Computed values

compound  space group  case  theory  remark  result  experiment
TiGeO4  I-4  -  r2SCAN meta-GGA  -  computed lowest direct band-gap energy E_dir 4.994 eV  -
SrTlO6I  P312  -  HSE06 hybrid DFT  -  computed lowest direct band-gap energy E_dir 3.414 eV  -
C6H21GaN3P  Cc  -  HISS  -  computed lowest direct band-gap energy E_dir 6.560 eV  -
HfSiC2  R3m  uniaxial [0001] strain of +2.25%  WC  -  computed lowest direct band-gap energy E_dir 0.859 eV  -
Zr3TiO8  I-42m  under biaxial strain of +1.6% in the (001) plane  GW (G₀W₀@r²SCAN)  -  computed lowest direct band-gap energy E_dir 5.225 eV  -
MgCd2Hg2Te5  Imm2  -  DFT (PBEsol)  -  computed lowest direct band-gap energy E_dir 0.285 eV  -
NaSc2BiO6  R3  -  r2SCAN meta-GGA  -  computed lowest direct band-gap energy E_dir 2.470 eV  -
BeMg3S4  I-42m  -  B3LYP  -  computed lowest direct band-gap energy E_dir 5.105 eV  -
LuCuSSe  C2/m  -  r2SCAN meta-GGA  -  computed lowest direct band-gap energy E_dir 1.674 eV  -
HfZr2S3Se3  R3  uniaxial [11-20] strain of -1.5%  DFT-LDA  -  computed lowest direct band-gap energy E_dir 1.106 eV  -
Zn4AlGaO7  P63/mmc  -  revTPSS  -  computed lowest direct band-gap energy E_dir 1.215 eV  -
InAl5P5Sb  Cm  -  GW (G₀W₀@HSE06)  -  computed lowest direct band-gap energy E_dir 1.749 eV  -
Al2TeSe2  P1  -  HSE06 hybrid DFT  -  computed lowest direct band-gap energy E_dir 3.009 eV  -
Ag6BiPO8  R3  -  HSE06 hybrid DFT  doubtful  computed lowest direct band-gap energy E_dir 0.558 eV  -
CaTeF6  Immm  in the unit cell of SrTeF6  HSE06 hybrid DFT  -  computed lowest direct band-gap energy E_dir 5.664 eV  -
Ba4Sr3MgSn4  Pm  -  r2SCAN meta-GGA  -  computed lowest direct band-gap energy E_dir 0.396 eV  -
PbZnTe2  R3m  -  evGW0@r²SCAN  -  computed lowest direct band-gap energy E_dir 1.507 eV  -
C10H8N6  P21  at a pressure of 1 GPa  HSE06+D3  -  computed lowest direct band-gap energy E_dir 4.950 eV  -
ZrS2  P63mc  -  DSH  -  computed lowest direct band-gap energy E_dir 2.759 eV  -
Ca3GeO  Imma  uniaxial [100] strain of -1%  optB88-vdW  doubtful: the gap is so narrow that the bands may be crossed or inverted  computed lowest direct band-gap energy E_dir 0.075 eV  unstrained Ca3GeO (Imma): band gap = 0.8 eV (powder, diffuse reflectance)
Mg3Hg2S4Te  Imm2  -  HSE06 hybrid DFT  -  computed lowest direct band-gap energy E_dir 1.338 eV  -
KTlC2O6  R-3  -  HSE06 hybrid DFT  -  computed lowest direct band-gap energy E_dir 4.225 eV; median energy of optical transitions 10.28 eV  -
Mn6Te5S  R3  uniaxial [11-20] strain of -0.8%  r2SCAN meta-GGA  -  computed lowest direct band-gap energy E_dir 1.082 eV  -
Al3N2As  I-4m2  under biaxial strain of +0.75% in the (001) plane  HSEsol  -  computed lowest direct band-gap energy E_dir 0.907 eV  -